HSE06 hybrid DFT gives PbGe2S3 [No. 11] (on the lattice of PbGe2Se3) a computed band gap of 0.84 eV.

HSE06 hybrid DFT gives Pt7Cu [No. 225] (at 5 GPa) a computed band gap of 0.00 eV.

r2SCAN+SOC gives NbW7 [No. 123] a computed band gap of 0.00 eV.

When unstrained AuAl2 (Fm-3m) is measured, the band gap is 0 eV (a metal, no gap). HSE06 hybrid DFT predicts that purple plague (AuAl2) [Fm-3m] (-2% uniaxial strain along [110]) has a computed band gap of 0.00 eV.

WC predicts that MgCoIrSn [F-43m] (+3% biaxial strain in the (110) plane, other dimensions held) has a computed band gap of 0.00 eV.

DD-r2SCANH predicts that Ba2TlSbO6 [No. 148] has a computed band gap of 2.25 eV.

HSE06 hybrid DFT predicts that Cd2SnGeP4 [No. 5] has a computed band gap of 1.53 eV.

mBJ predicts that SnGe2SeTe2 [Cm] (+1.5% uniaxial strain along [010], other dimensions held) has a computed band gap of 0.66 eV.

Measurements on TlGaTe2 (I4/mcm) find a band gap of 0.84 eV (thermal gap from electrical transport). HSE06 hybrid DFT gives thallium gallium telluride [No. 40] a computed band gap of 1.38 eV.

HSE06+D3 predicts that n-butane (C4H10) has a computed band gap of 8.49 eV.

DFT (PBEsol) gives Ba2Cd2Sb2O [No. 139] a computed band gap of 0.00 eV.

DFT-LDA predicts that MgHg3Te4 [P-4m2] has a computed band gap of 0.00 eV.

r2SCAN meta-GGA gives CoPtPd2Si4 [No. 6] a computed band gap of 0.00 eV.

GW (G₀W₀@PBE) predicts that potassium hexafluoroaluminate [No. 225] (started as Immm) (remark: doubtful: differences from other cells or methods may come from unequal k-meshes, smearings or other settings) has a computed band gap of 10.33 eV.

HSE12 gives NbMo2Se4Te2 [No. 187] a computed band gap of 0.00 eV.

r2SCAN meta-GGA predicts that Nb4Mn4Ni4Zn3Ga [No. 215] has a computed band gap of 0.00 eV.